1. Br6PtRa (No. 166): optB86b-vdW V/N 30.7 Å³/atom
2. Pt3SSe4Te (No. 8): r2SCAN+rVV10+SOC V/N 21.6 Å³/atom
3. C4MoSiW2 (No. 156): HSE06 V/N 12.0 Å³/atom
4. GeSi3 (P2/m): LDA V/N 20.1 Å³/atom
5. BiSbTe5 (Cm), -2% uniaxial strain along [010]: PET-MAD-S 1.6+D3(BJ) (machine-learned potential) V/N 37.2 Å³/atom
6. Ag3As6C6Co (No. 162): LDA (remark: doubtful: it relaxed to a cell whose proportions differ from the given one's by over 8%) V/N 20.2 Å³/atom
7. PbTe4Zn3 (No. 160): r2SCAN+rVV10 V/N 31.8 Å³/atom
8. ScCo2Sn (Fm-3m), +1.5% biaxial strain in the (001) plane: PBEsol V/N 14.5 Å³/atom; vs lab value: unstrained ScCo2Sn (Fm-3m): volume 14.81 Å³/atom (diffraction)
9. AlLiO2 (No. 122): HSE06 V/N 10.1 Å³/atom; vs lab value: AlLiO2 (P41212): volume 10.43 Å³/atom (345 K, diffraction)
10. CaLaO6SbZn (No. 8): SevenNet-0+D3(BJ) (machine-learned potential) V/N 12.6 Å³/atom
11. BaSrPdAg (Amm2), -2% biaxial strain in the (001) plane: PBEsol V/N 29.1 Å³/atom
12. Ca4Cl5P (No. 12), uniaxial strain ∥ [100]: +1%: r2SCAN V/N 27.7 Å³/atom